Calculated properties

Within r2SCAN, CuNaC2 (space group P4/mmm, #123) (at 300 K) is found to have a Γ_4ph as a percentage of Γ_total for heat-carrying phonons of 10 and a percentage contribution of tunneling to thermal conductivity of 1.
Within r2SCAN, Sn2Ni6Ca3 (space group Im-3m, #229) is found to have a magnetic moment per atom of 0.00 μ_B/atom.
In experiments on Fe2(SeO3)3 (P63/m), the volume is 14.04 Å³/atom (293 K, diffraction). Within LDA, ferric selenite (space group P63/m, #176) is found to have a volume of 12.3 Å³/atom.
Within r2SCAN with spin–orbit coupling, hole-type charge carriers in thallium indium disulfide-III (remark: The undoped crystal's own electrons and holes change the coefficient by 10 μV/K or more up to 10¹⁸ per cm³ at 600 K and up to 10¹⁹ at 900 K, and the second set's often at heavier doping and lower temperature too. Those values hang on the gap, and on giving electrons and holes the same relaxation time. r2SCAN usually makes a gap too narrow. HSE06 gives these bands a gap of 0.82 eV) is found to have a S at carrier concentration 1e+21 cm⁻³ and T = 300 K of 26 μV K⁻¹.
Within r2SCAN+rVV10 with HSE06 band edges, interstitial cadmium in ordered Mg0.4Cd0.6Se (space group I-4m2, #119) (in the growth that favours it most) (remark: further charges may be stable) is found to have a defect formation energy at the valence band maximum (q = +2) of -1.56 eV, a defect formation energy at the valence band maximum (q = +1) of 0.56 eV and a defect formation energy at the valence band maximum (q = 0) of 2.78 eV.
Ga4Co2Fe (space group I4/mmm, #139) was studied in r2SCAN with spin–orbit coupling, where its iron orbital moment m_orb for S ∥ c equals 0.039 μ_B and its Fe orbital moment for magnetization along the a axis equals 0.049 μ_B.
Rh3Fe2V (space group Cmmm, #65) was studied in r2SCAN with spin–orbit coupling, where its magnetocrystalline anisotropy constant equals 0.062 MJ/m³ and its MCA energy equals 0.010 meV per magnetic atom.
metanatrolite (Na2Al2Si3O10) (space group C2) was studied in r2SCAN, where its refractive index for polarisation parallel to the c-axis equals 1.548, its RI for light linearly polarised in the direction θ = 46° (from z), φ = 0° (from x) equals 1.549 and its nb equals 1.558.
the orthorhombic Bi2O2S (110)/vacancy-ordered double perovskite Cs2ZrCl6 (111) interface was studied in r2SCAN+rVV10 with HSE06 band edges (remark: this method missed its lab check), where its conduction-band offset (Bi2O2S minus Cs2ZrCl6) equals -1.26 eV.
Within HSE06 with spin–orbit coupling, electrons in 15R-ZnS (space group R3m) is found to have a S at carrier concentration 1e+19 cm⁻³ and T = 300 K of -118 μV K⁻¹.
Within r2SCAN with HSE06 band edges, interstitial gallium in GaZn2PN4 (space group I-4, #82) (in equilibrium with the phases into which the crystal would decompose) is found to have a defect formation energy at the valence band maximum (q = +3) of -0.33 eV, a defect formation energy at the valence band maximum (q = +2) of 1.98 eV and a defect formation energy at the valence band maximum (q = -1) of 11.00 eV.
Within r2SCAN+rVV10, NpLiRb2Cl6 (space group C2/m, #12) is found to have a Np magnetic moment of 3.67 μ_B.
A tantalum substitutional on indium in cubic indium(III) arsenide (space group F-43m, #216) was studied in DD-RSH-CAM (remark: further charges may be stable), where its trap level Et − Ev (2+/+) equals 0.34 eV and its trap depth Ec − Et (2+/+) equals 0.13 eV.
In the lab, Cu2ZnSn(S0.25Se0.75)4 (alloy, kesterite, I-4) shows an optical gap of 1.1 eV (film, solar cell absorber, S/(S+Se) ratio by EDS, external quantum efficiency). Within GW (G₀W₀@HSE06), SnZnCu2Se3S (space group Cm, #8) is found to have a theoretical E_gap of 1.00 eV.
A magnesium vacancy in ordered Mg0.5Cd0.5O (space group R3m, #160) was studied in HSE06, where its trap level Et − Ev (2+/+) equals 0.08 eV and its trap depth Ec − Et (2+/+) equals 2.09 eV.
Ga4AuSr (space group Cmcm, #63) was studied in r2SCAN, where its gold electric field gradient (Vzz) equals 3.17 ×10²¹ V/m² and its Au-site field-gradient asymmetry parameter equals 0.15.
Within r2SCAN+rVV10, Hg2AgNaCl6 (space group C2/c, #15) is found to have a mercury electric field gradient (Vzz) of -25.7 ×10²¹ V/m², a Hg-site field-gradient asymmetry parameter of 0.74, an absolute value of the nuclear quadrupole coupling constant of mercury of 241 MHz and a position of the highest-frequency peak in the mercury NQR spectrum of 131 MHz.
CrNbSi (space group Pnma, #62) was studied in r2SCAN with spin–orbit coupling, where its chromium orbital moment m_orb for S ∥ c equals -0.006 μ_B and its Cr orbital moment for magnetization along the a axis equals -0.007 μ_B.
The 193Ir Mössbauer spectrum of Ta7Ir6 (space group R-3m) was studied in r2SCAN, where its quadrupole splitting ΔEQ of Ir equals -2.84 mm/s, its iridium electric field gradient (Vzz) equals -18.3 ×10²¹ V/m² and its Ir-site field-gradient asymmetry parameter equals 0.20.
Rb6CrF12 (space group P-1) was studied in r2SCAN, where its electron mass in a direction 10° away from the perpendicular to the b–c plane equals 32 mₑ.
Within r2SCAN with HSE06 band edges, an aluminum substitutional on zinc in V2Zn4O9 (space group P21, #4) (site 2a at 0.28 0.7 0.39, in the growth that favours it most) (remark: further charges may be stable) is found to have a defect formation energy at the valence band maximum (q = 0) of 0.82 eV.
K/InGaP2 (110) was studied in r2SCAN, where its interfacial energy equals -0.17 J m-2.
C2H10As2N2O4 (space group C2/c, #15) was studied in r2SCAN+rVV10 and r2SCAN, where its electron-polaron mass m_pol equals 4.4 mₑ.
Within r2SCAN+rVV10, TiU3Sb5 (space group P63/mcm, #193) is found to have a 6d orbital population per U atom (occupied states) of 2.6, a 5f orbital population per U atom (occupied states) of 3.1, a mean energy of the filled uranium 5f states measured from the Fermi level of -0.84 eV, a 3d orbital population per Ti atom (occupied states) of 2.9, a mean energy of the filled titanium 3d states measured from the Fermi level of -1.87 eV and a 5s orbital population per Sb atom (occupied states) of 1.5.
Within r2SCAN, Al5MnY (space group P4/mmm, #123) (remark: With all its spins parallel, the crystal lies 35 meV per spin above this order in r2SCAN, which is far less than in the model. So its spins don't follow the model, and none of these values can be relied on) is found to have a Weiss temperature θW of -111 K and a max. magnon speed of 48 km/s.
The 193Ir Mössbauer spectrum of Sc5Mg2RuIr2 (space group P4/mbm) was studied in r2SCAN, where its quadrupole splitting ΔEQ of Ir equals 1.25 mm/s, its iridium electric field gradient (Vzz) equals 7.35 ×10²¹ V/m² and its Ir-site field-gradient asymmetry parameter equals 0.79.
Within r2SCAN+U, BiMn2O2(PO4) (space group Pnma) (at 300 K) is found to have a lattice thermal conductivity along the a axis within a single 100 nm grain of 1.1 W/mK, a phonon thermal conductivity in the b direction inside one 100 nm grain of 2.7 W/mK and a c-axis lattice thermal conductivity of a single 100 nm grain of 1.4 W/mK.
Ti2SrO5 (space group C2, #5) was studied in r2SCAN, where its RMS atomic displacement (O, a axis, 298 K) equals 0.095 Å, its root mean square displacement (RMSD) of O along the crystallographic b axis at 298 K equals 0.088 Å and its root-mean-square displacement of oxygen along the c axis at 298 K equals 0.093 Å.
Within r2SCAN, Zn2Si2As3P (space group C2) is found to have an RMS atomic displacement (Zn, a axis, 298 K) of 0.100 Å, a root mean square displacement (RMSD) of Zn along the crystallographic b axis at 298 K of 0.097 Å, a root-mean-square displacement of zinc along the c axis at 298 K of 0.097 Å, an RMS atomic displacement (Si, a axis, 298 K) of 0.079 Å, a root mean square displacement (RMSD) of Si along the crystallographic b axis at 298 K of 0.081 Å and a root-mean-square displacement of silicon along the c axis at 298 K of 0.081 Å.
Within DD-RSH-CAM, Ti on Al's site in Ca3Al3NbSi2O14 (space group P321) is found to have a trap depth Ec − Et (+/0) of 2.15 eV.
Pu2MnCs2Se6 (space group C2/m, #12) was studied in r2SCAN+rVV10, where its theoretical E_gap equals 0.26 eV.
Within r2SCAN, Sn2Au2Ni3 (space group R-3m, #166) is found to have a gold electric field gradient (Vzz) of -9.92 ×10²¹ V/m², an Au-site field-gradient asymmetry parameter of 0.00, an absolute value of the nuclear quadrupole coupling constant of gold of 131 MHz and a position of the highest-frequency peak in the gold NQR spectrum of 65.6 MHz.